First-principles data

## magnesium nitride (R-3c), +1% [0001] uniaxial strain
PET-MAD-S 1.6+D3(BJ) (machine-learned potential) results
lattice thermal conductivity at 300 K, averaged over x, y and z: 16.38 W/mK
lattice thermal conductivity perpendicular to the c axis at 300 K: 15.59 W/mK
c-axis phonon thermal conductivity κph at T = 300 K: 17.95 W/mK
isotopically pure lattice thermal conductivity κ_pure at 300 K, averaged over x, y and z: 17.06 W/mK

## ordered Mg0.75Hg0.25Se (P-43m), +0.8% (111) biaxial strain
PET-MAD-S 1.6 (machine-learned potential) results
lattice thermal conductivity at 300 K, averaged over x, y and z: 3.474 W/mK
lattice thermal conductivity perpendicular to the c axis at 300 K: 3.446 W/mK
c-axis phonon thermal conductivity κph at T = 300 K: 3.528 W/mK
isotopically pure lattice thermal conductivity κ_pure at 300 K, averaged over x, y and z: 3.574 W/mK

## reidite (zirconium silicate)
PET-OMat-S (machine-learned potential) results
lattice thermal conductivity at 300 K, averaged over x, y and z: 12.15 W/mK
lattice thermal conductivity perpendicular to the c axis at 300 K: 14.41 W/mK
c-axis phonon thermal conductivity κph at T = 300 K: 7.648 W/mK
isotopically pure lattice thermal conductivity κ_pure at 300 K, averaged over x, y and z: 12.37 W/mK
measured: ZrSiO4 (zircon, I41/amd): thermal conductivity 5.02 W/(m K) (ceramic, 298 K), thermal conductivity 0.0401 W/(cm K) (single crystal, in the basal plane, 318.7 K, natural crystal with some impurity), thermal conductivity 4.05 W/(m K) (single crystal, along c, 311 K, natural mineral, high vacuum apparatus)

## spinel zinc gallate
r²SCAN results
lattice thermal conductivity at 300 K, averaged over x, y and z: 25.39 W/mK
isotopically pure lattice thermal conductivity κ_pure at 300 K, averaged over x, y and z: 25.84 W/mK
measured: thermal conductivity 22.1 W/(m K) (single crystal, 295 K, laser flash diffusivity)

## ilmenite-type magnesium metagermanate (R-3)
PET-OMat-S (machine-learned potential) results
lattice thermal conductivity at 300 K, averaged over x, y and z: 12.36 W/mK
lattice thermal conductivity perpendicular to the c axis at 300 K: 13.26 W/mK
c-axis phonon thermal conductivity κph at T = 300 K: 10.58 W/mK
isotopically pure lattice thermal conductivity κ_pure at 300 K, averaged over x, y and z: 12.66 W/mK

## Al2SSi (I-42d), -2% [100] uniaxial strain
PET-MAD-S 1.6 (machine-learned potential) results
lattice thermal conductivity at 300 K, averaged over x, y and z: 26.21 W/mK
lattice thermal conductivity perpendicular to the c axis at 300 K: 26.71 W/mK
c-axis phonon thermal conductivity κph at T = 300 K: 25.20 W/mK
isotopically pure lattice thermal conductivity κ_pure at 300 K, averaged over x, y and z: 26.43 W/mK

## zinc-blende cadmium sulfide
r²SCAN results
lattice thermal conductivity at 300 K, averaged over x, y and z: 15.82 W/mK
isotopically pure lattice thermal conductivity κ_pure at 300 K, averaged over x, y and z: 16.72 W/mK
measured: CdS (P63mc): thermal conductivity 20 W/(m K) (300 K)

## scheelite-type yttrium orthovanadate
r²SCAN results
lattice thermal conductivity at 300 K, averaged over x, y and z: 7.346 W/mK
lattice thermal conductivity perpendicular to the c axis at 300 K: 7.776 W/mK
c-axis phonon thermal conductivity κph at T = 300 K: 6.485 W/mK
isotopically pure lattice thermal conductivity κ_pure at 300 K, averaged over x, y and z: 7.349 W/mK
measured: YVO4 (I41/amd): thermal conductivity 8.9 W/(m K) (in the basal plane, 295 K, quasi-one-dimensional flash method), thermal conductivity 12.1 W/(m K) (along c, 295 K, quasi-one-dimensional flash method)

## ordered Mg0.75Zn0.25O (P-6m2), P = 3 GPa
PET-MAD-S 1.6 (machine-learned potential) results
lattice thermal conductivity at 300 K, averaged over x, y and z: 35.92 W/mK
lattice thermal conductivity perpendicular to the c axis at 300 K: 30.47 W/mK
c-axis phonon thermal conductivity κph at T = 300 K: 46.83 W/mK
isotopically pure lattice thermal conductivity κ_pure at 300 K, averaged over x, y and z: 37.84 W/mK

## ordered Zn0.25Cd0.75Te (I-42m)
PET-OMAD-S (machine-learned potential) results
lattice thermal conductivity at 300 K, averaged over x, y and z: 4.987 W/mK
lattice thermal conductivity perpendicular to the c axis at 300 K: 5.104 W/mK
c-axis phonon thermal conductivity κph at T = 300 K: 4.753 W/mK
isotopically pure lattice thermal conductivity κ_pure at 300 K, averaged over x, y and z: 5.059 W/mK

## Ca3SSe2 (P-3m1), P = 2 GPa
PET-OMat-S+D3(BJ) (machine-learned potential) results
lattice thermal conductivity at 300 K, averaged over x, y and z: 10.94 W/mK
lattice thermal conductivity perpendicular to the c axis at 300 K: 11.36 W/mK
c-axis phonon thermal conductivity κph at T = 300 K: 10.10 W/mK
isotopically pure lattice thermal conductivity κ_pure at 300 K, averaged over x, y and z: 11.60 W/mK

## ordered Sc0.5Al0.5N (R-3m), -2.4% [11-20] uniaxial strain
PET-OMAD-S (machine-learned potential) results
lattice thermal conductivity at 300 K, averaged over x, y and z: 26.28 W/mK
lattice thermal conductivity perpendicular to the c axis at 300 K: 27.13 W/mK
c-axis phonon thermal conductivity κph at T = 300 K: 24.58 W/mK
isotopically pure lattice thermal conductivity κ_pure at 300 K, averaged over x, y and z: 26.29 W/mK